First-principles data

Crystal  Symmetry  Case  Functional  Remark  Result  experimental value
rock-salt CaTe  -  -  DFT (PBE)  without LO-TO splitting  top optical phonon 150 cm-1  -
Ni$_{3}$AgIn$_{2}$  P$\bar{6}$m2  -  DFT (PBE)  doubtful: it includes the strain energy of another functional's geometry  energy of formation 0.00 eV/atom  -
BAlN$_{2}$  P$\bar{4}$m2  -  DFT (PBE)  -  volume 8.2 Å³/atom  -
c-BN  -  under uniaxial strain of +2.4% in the [110] direction  non-SCC DFTB (tight binding)  -  hole mass (harmonic mean over directions) 0.685 m_e; energy relative to the unstrained cell 6.938 meV/atom; uniaxial stress, positive in tension 14.05 GPa  -
B$_{2}$PSb  R3m  under uniaxial strain of -3% in the [0001] direction  DFT (PBEsol)  -  hole mass (harmonic mean over directions) 0.252 m_e; shear modulus (Hill average) 111.8 GPa; Young's modulus (Hill average) 265.2 GPa; elastic constant C11 284.8 GPa; elastic constant C12 60.42 GPa  -
wurtzite CdS  -  +0.5% (0001) biaxial strain  PBE0@PBE  -  theoretical band gap 2.83 eV  unstrained CdS (P63mc): band gap = 2.42 eV
hexagonal close-packed Y  -  -  optB88-vdW  -  theoretical band gap 0.00 eV  band gap = 0 eV (α, a metal, no gap)
trigonal Mg$_{3}$As$_{2}$  -  -  DFT (PBE)  -  volume 21.6 Å³/atom  Mg3As2 (Pn-3m): volume = 22.70 Å³/atom (diffraction)
AlB2-type LuB$_{2}$  -  -  DFT (PBEsol)  -  density 10.02 g/cm³; mean distance to the nearest neighbour 2.103 Å; lattice constant a 3.212 Å; lattice constant c 3.647 Å; mean distance from the Lu site to its 12 nearest neighbours 2.601 Å  density = 9.76 g/cm³ (hexagonal), a = 3.246, c = 3.704 Å (hexagonal)
MgZnO$_{2}$  R$\bar{3}$m  +3% (0001) biaxial strain  DFT (PBEsol)  -  lattice constant a 3.096 Å; lattice constant c 14.35 Å; density 5.089 g/cm³; mean distance to the nearest neighbour 2.144 Å; shortest distance from O to its first shell of neighbours 2.137 Å; longest distance from O to its first shell of neighbours 2.165 Å  -
Pd2GeSi  Pmm2  -  MACE-MPA-0 (machine-learned potential)  -  volume 15.0 Å³/atom  -
V$_{2}$C  P$\bar{3}$m1  with the lattice vectors of Ta$_{2}$C  DFT (PBE)  -  density of states within about 0.2 eV of the Fermi level 0.936 states/eV per atom; mean Fermi velocity 1.773 10⁵ m/s  -
Ta2RuCu  I4/mmm  -  DFT (r2SCAN)  -  lowest optical phonon at the zone centre (negative if imaginary) 112.0 cm⁻¹  -
Ru$_{3}$Rh  Pm$\bar{3}$m  -  DFT (PBEsol)  -  volume 13.4 Å³/atom  -
K2Se  Fm-3m  on the lattice of K2Te  DFT (PBE)  -  theoretical smallest direct gap 1.721 eV  -
cubic AlP  -  +3% (001) biaxial strain, out-of-plane dimension fixed  DFT (PBE)  -  hole mass (harmonic mean over directions) 0.321 m_e; energy relative to the unstrained cell 20.59 meV/atom; mean in-plane stress, positive in tension 4.949 GPa  -
rhombohedral perovskite LaAlO$_{3}$  -  -  PBE0@PBE  -  theoretical band gap 6.63 eV  band gap = 5.6 eV (single crystal, optical measurement)
CaF2-type PtGa$_{2}$  -  with the lattice vectors of AuGa$_{2}$  DFT (PBEsol)  -  mean distance to the nearest neighbour 2.635 Å; mean distance from the Pt site to its 8 nearest neighbours 2.635 Å  -
AgAl$_{4}$  I4/m  -  DFT (LDA)  -  volume 15.9 Å³/atom  -
CdTe  -  -  DFT (PBEsol)  -  mean electron mass 0.05 m_e  electron mass = 0.11 m_e (zincblende, 300 K)
wurtzite ZnS  P63mc  +2% biaxial strain in the (0001) plane  DFT (PBEsol)  -  mean electron mass 0.17 m_e  unstrained ZnS (P63mc): electron mass = 0.28 m_e (experimental value quoted from Madelung's 1992 compilation)
TiAg$_{3}$  I4/mmm  -  DFT (PBEsol)  -  volume 16.4 Å³/atom  -
Sc$_{3}$PtAu$_{2}$  P$\bar{3}$m1  -  DFT (PBEsol)  -  volume 18.4 Å³/atom  -
MgO  Fm-3m  -3.6% biaxial strain in the (111) plane  GW (G0W0@PBE)  -  theoretical band gap 7.71 eV  unstrained MgO (rock-salt, Fm-3m): band gap = 7.8 eV (approximate)